DFT results

At the DFT-r2SCAN level, Pt4In (space group Imma) (remark: doubtful) shows a density of states within about 0.2 eV of the Fermi energy of 0.553 states/eV per atom.

At the r2SCAN+rVV10 level, monoclinic PtNb₂Se₆ (space group C2/m, No. 12) shows a density of states within about 0.2 eV of the Fermi energy of 0.509 states/eV per atom.

At the DFT (LDA) level, tetragonal Mg₅Pd₄Co (space group P4/mmm, No. 123) shows a density of states within about 0.2 eV of the Fermi energy of 0.451 states/eV per atom.

According to LDA (VWN), eta-AuSn4 (space group Ccce) (+5.4% shear strain between [001] and [100]) has a density of states within about 0.2 eV of the Fermi energy of 0.452 states/eV per atom.

According to DFT-r2SCAN, Ti3VN4 (space group Cmmm) (-1.5% biaxial strain in the (001) plane) has a density of states within about 0.2 eV of the Fermi energy of 0.459 states/eV per atom, an energy difference ΔE with respect to the unstrained lattice of 8.695 meV/atom and a direction-averaged in-plane stress σ_ip (positive for tension) of -10.03 GPa.

At the optB88-vdW level, IrCu4Ag4 (space group I4/mmm) shows a density of states within about 0.2 eV of the Fermi energy of 0.395 states/eV per atom.

At the M11-L level, orthorhombic Ti₂Pt₃Ni₃ (space group Pmmm, No. 47) (uniaxially strained by +1% along [010]) (remark: doubtful: the average over energy may be far from the value at the Fermi level itself, and can even change the other way) shows a density of states within about 0.2 eV of the Fermi energy of 0.706 states/eV per atom.

At the DFT-HSE06 level, B2 TiAu (space group Pm3̄m, No. 221) (under 5 GPa pressure) shows a density of states within about 0.2 eV of the Fermi energy of 0.477 states/eV per atom, a degree of spin polarisation around E_F of 13.74 % and a maximum local spin moment of 0.974 μ_B. As measured, TiAu (Pmma) has an ordered moment of 0.15 μB (for Ti, at 2 K, by neutron diffraction, on a polycrystal).